First-principles data

Task: estimate the GGA-PBEsol result for ordered Cs0.75Rb0.25I (space group Pm-3m).
Answer: heat of formation -1.68 eV/atom

Q: What does r2SCAN meta-GGA give for burnt lime (CaO) (at 15 gigapascals)?
A: The volume per atom is 12.5 Å3/atom.
In experiments on CaO (Fm-3m) at ambient pressure, the volume is 13.95 Å³/atom (298 K, diffraction).